DFT results

Q: What does vdW-DF2 give for PdPt<sub>3</sub>Ni<sub>4</sub>Sn<sub>8</sub> (space group I4mm) (remark: doubtful: the cell and its end members may not have kept one structure)?
A: The formation energy referenced to the P4mm phases of PdNiSn<sub>2</sub> and PtNiSn<sub>2</sub> is -0.240 meV per atom.

Task: estimate the DFT (r2SCAN) result for V<sub>Zn</sub><sup>0</sup> (site 4 of 5) in ordered Cd<sub>0.125</sub>Zn<sub>0.875</sub>Se<sub>0.25</sub>Te<sub>0.75</sub> (space group Pmm2) (32-atom simulation cell, with respect to the elemental phases).
Answer: E<sub>f</sub> 2.8 eV

Task: estimate the DFT (r2SCAN) result for alpha-Pt<sub>2</sub>Si.
Answer: C33 288.4 GPa, C44 66.39 GPa, ν<sub>VRH</sub> 0.344, longitudinal acoustic velocity (polycrystalline average) 4.722 km/s, polycrystalline shear wave velocity 2.302 km/s and elastic-constant Debye temperature T<sub>D</sub> 309.1 K

Q: What does DFT (PBEsol) give for a neutral Ga vacancy in LaPdGaN (space group P4/nmm) (32-atom cell)?
A: The mean density of states in a window of roughly ±0.4 eV centred on E<sub>F</sub> is 0.331 states/eV per atom.

Task: estimate the DFT (PBEsol) result for CrPd3Au (space group C2/c) (remark: not the ground state; without LO-TO splitting).
Answer: highest optical phonon frequency at Γ 218 1/cm

Task: estimate the DFT (PBEsol) result for Au<sub>Pd</sub> in La<sub>2</sub>Ir<sub>3</sub>PdAl<sub>4</sub> (space group P-4m2) (sublattice concentration 1/4).
Answer: substitution energy E<sub>sub</sub> 0.6 eV

Task: estimate the DFT (PBEsol) result for Co<sub>6</sub>PdPt<sub>3</sub>Ni<sub>6</sub> (space group Fmm2).
Answer: mean density of states in a window of roughly ±0.4 eV centred on E<sub>F</sub> 1.256 states/eV per atom, spin polarisation in the vicinity of the Fermi level -62.83 %, largest atomic spin magnetic moment 1.809 Bohr magnetons and formation energy referenced to the Pmmm phases of Co<sub>3</sub>Pt<sub>2</sub>Ni<sub>3</sub> and Co<sub>3</sub>Pd<sub>2</sub>Ni<sub>3</sub> -1.992 meV per atom

Task: estimate the DFT (r2SCAN) result for the (11-20) surface plane of ZrNb<sub>2</sub>WN<sub>4</sub> (space group P3m1) (thickness t = 4.5 Å).
Answer: computed energy gap 0.0 eV

Task: estimate the DFT (PBEsol) result for Au substituting for Pd in PtPd3Ga4 (space group R3) (1 in 12).
Answer: substitution energy E<sub>sub</sub> 0.8 eV

Q: What does SevenNet-l3i5 (machine-learned potential) give for Ni3Sn2 (space group R-3m)?
A: The atomic volume is 16 Å3/atom.

Task: estimate the hybrid DFT (HSE06) result for Hg substituting for Ga (site 2 of 2) in Ga6N3P2As (space group C222) (16.7% Hg) (remark: doubtful: the cells may be in different spin or electronic states, so their differences needn't come from the stated change).
Answer: computed maximum gap around the Fermi energy 0.615 eV

Experiment gives CdSiP2 (I-42d) a band gap of 2.2 eV.
Task: estimate the GW (G0W0 from r2SCAN) result for CdSiP<sub>2</sub> (space group I-42d).
Answer: computed energy gap 2.0 eV

Q: What does HSE12s give for the (010) surface of CsRb4Br5 (space group Immm) (10.4 Å film)?
A: The computed energy gap is 5.3 eV.

Task: estimate the DFT (PBEsol) result for Hg<sub>Cd</sub> in wurtz-stannite Li<sub>2</sub>CdGeO<sub>4</sub> (sublattice concentration 1/4).
Answer: median energy of optical transitions 8.322 eV

Q: What does DFT (r2SCAN) give for the (10-10) surface plane of BaTaSe<sub>3</sub> (space group P6<sub>3</sub>/mmc) (thickness t = 18.4 Å)?
A: The surface formation energy is 0.2 J m-2.

Task: estimate the optB88-vdW result for LaNiZn (space group P-62m).
Answer: mean density of states in a window of roughly ±0.4 eV centred on E<sub>F</sub> 0.682 states/eV per atom

Task: estimate the DFT (PBEsol) result for a film, in (100) orientation, of BaAgCuSb<sub>2</sub> (ca. 7 Å thick, in the ordered crystal's own setting, outermost Cu sites occupied by Au).
Answer: average nearest-neighbor distance ⟨d<sub>NN</sub>⟩ 2.832 Å, separation of the outermost nuclei along the surface normal 5.282 Å and d<sub>NN</sub> between a substituted site and the rest of the film 2.676 Å

Q: What does hybrid DFT (HSE06) give for the (010) surface plane of BaFeN<sub>3</sub> (space group C2/m) (thickness t = 8.9 Å) (remark: doubtful)?
A: The work function is 2.4 eV.

Task: estimate the DFT (r2SCAN) result for V<sub>Sb</sub><sup>0</sup> in La<sub>6</sub>RhSb<sub>2</sub> (space group P31m) (periodic cell with 27 atoms).
Answer: mean density of states in a window of roughly ±0.4 eV centred on E<sub>F</sub> 1.177 states/eV per atom

Q: What does BEEF-vdW give for the (110) surface of Ti4Co5Ag (space group P4/mmm) (8.4 Å film)?
A: The computed energy gap is 0.0 eV.

Task: estimate the DFT-LDA result for V<sub>Po</sub><sup>0</sup> in Rb<sub>2</sub>ZnPo<sub>2</sub> (space group Ibam) (periodic cell with 30 atoms).
Answer: computed maximum gap around the Fermi energy 0.893 eV and computed energy of the lowest unoccupied state relative to the highest occupied state 0.893 eV

Task: estimate the DFT (PBEsol) result for C14 HfFe<sub>2</sub>.
Answer: atomic volume 14 Å3/atom

When bulk Nb3In (Pm-3n) is measured, the band gap is 0 eV (a metal, no gap).
Task: estimate the HSE12s result for the (110) surface of Nb3In (space group P4/mmm) (4.8 Å film).
Answer: computed energy gap 0.0 eV

Q: What does DFT (PBEsol) give for a film, in (010) orientation, of Nb<sub>2</sub>C (~8 Å thick, outermost Nb replaced by Zr)?
A: The computed energy gap is 0.0 eV.